First-principles data

r²SCAN run on O50Si24 [#123] (remark: the magnetic order is undecided) finished: largest atom-resolved magnetic moment = 0.57 μ_B, net magnetization = 0.01 T, energy advantage of parallel spin alignment over the best alternative arrangement = 0.0 meV per magnetic atom
r²SCAN run on Co5Pd10B [I4] finished: largest atom-resolved magnetic moment = 2.26 μ_B, net magnetization = 0.68 T, absolute DOS spin polarization at E_F = 50 %, energy advantage of parallel spin alignment over the best alternative arrangement = 24 meV per magnetic atom
r2SCAN+U+rVV10 run on O5TaV [#14], (100) face finished: valence band maximum below the vacuum level = 9.15 eV
r²SCAN run on IrPd3Sb4 [#164] finished: magnetic moment = 0.00 μ_B/atom
HSE run on Ba7Cu8O48PtSi16 [#1] finished: formation energy = -2.50 eV per atom
HSE run on liebenbergite (Ni2O4Si) finished: atomic volume = 10.1 Å^3/atom; vs measured: volume 10.11 Å³/atom (diffraction)
r²SCAN run on Li6O7Pb2 [#2] finished: calculated bandgap energy = 1.93 eV
a search for surface states (r2SCAN) run on pyrochlore O7Y2Zr2 (remark: a learned potential puts a cut that couldn't be used 0.30 J/m² lower) finished: calculated extension of empty surface states into the gap from the conduction band edge = 0.82 eV, calculated band gap narrowing due to occupied surface states = 0.71 eV, calculated part of the energy gap E_g taken up by surface states = 1.53 eV
r²SCAN run on Gd3NO5Si [#36] finished: crystallographic density D_x = 7.23 g/cc, cohesive energy E_c = 6.83 eV per atom
r²SCAN run on Sc5Os4Ga [Cmmm] finished: shear elastic modulus = 71 GPa, E-modulus = 186 GPa
an optimally tuned hybrid (PBE-based, with a spin-orbit correction) run on CuGa2O6P [#15] finished: calculated E_g,dir − E_g,fund (OT hybrid functional) = 0.00 eV
r²SCAN run on As2CsPd2 [#63] finished: magnetic moment = 0.00 μ_B/atom
r²SCAN run on rock-salt MnN [Fm-3m], (210) surface finished: specific surface energy = 1.49 J/m^2
G0W0 with spin-orbit coupling run on Mg3Cd3Te2Se4 [P-4m2] finished: calculated bandgap energy = 2.40 eV
r²SCAN run on Mg4Cd4Se3S5 [P-4m2], (118) surface finished: valence band maximum below the vacuum level = 6.06 eV
r2SCAN+rVV10 run on Co3In6Ni6Rb2Sn5 [#166] finished: crystallographic density D_x = 7.31 g/cc, ΔE vs. competing phases = 70 meV atom⁻¹, cohesive energy E_c = 3.77 eV per atom, N(E_F) = 0.45 per eV per atom
r2SCAN+U run on Mn2GeO4 [Pbam], neutral O vacancy, O-rich finished: formation enthalpy = 4.80 eV
r²SCAN run on La4O7 [#45] finished: magnetic moment = 0.00 μ_B/atom
r²SCAN run on GaRu3Sc4 [#229], (100) face finished: work function Φ = 2.88 eV
r²SCAN run on MoO6Te [#148], (10-11) face (remark: may be polar) finished: specific surface energy = 1.01 J/m^2
r²SCAN run on RaSc2Os [Cmcm] finished: atomic volume = 34.4 Å^3/atom
r²SCAN run on Mg2Sc7InTiTe14Se2 [R3m] finished: atomic volume = 31.0 Å^3/atom
r²SCAN run on AgCu2SbSe4 [#121] finished: bulk modulus B = 59 GPa
r2SCAN+rVV10 run on AsCs2Na [#63], (111) face finished: specific surface energy = 0.35 J/m^2
r²SCAN run on HfN4NaTi2 [#166] finished: crystallographic density D_x = 6.68 g/cc, ΔE vs. competing phases = 90 meV atom⁻¹, cohesive energy E_c = 6.08 eV per atom, N(E_F) = 0.26 per eV per atom
r2SCAN+rVV10 run on CaSnS2 [R-3m] finished: calculated bandgap energy = 1.49 eV
r2SCANh run on BiCdCu15Ge7S32Zn8 [#1] finished: atomic volume = 19.1 Å^3/atom
r²SCAN run on Hf2Li7N6Sc [#162] finished: magnetic moment = 0.00 μ_B/atom
r2SCAN+rVV10 run on InTa8Te [#84] finished: degree of elongation of the equilibrium particle shape = 1.04, degree of flatness of the equilibrium particle shape = 1, surface energy weighted by Wulff facet area fractions = 2.45 J/m^2, formation energy of a 5 nm nanoparticle = 0.315 eV per atom, sphericity (Wulff construction) = 0.97
r²SCAN run on ordered Mg0.75Zn0.25O [#221] finished: hole self-trapping energy = 0.10 eV, hole polaron level depth (ε_pol − E_VBM) = 1.13 eV
HSE run on YBiO4 [I41/a] finished: calculated minimum vertical gap between the valence and conduction bands = 2.55 eV
r2SCAN+rVV10 run on CuS3SbSr [#31] finished: bulk modulus B = 38 GPa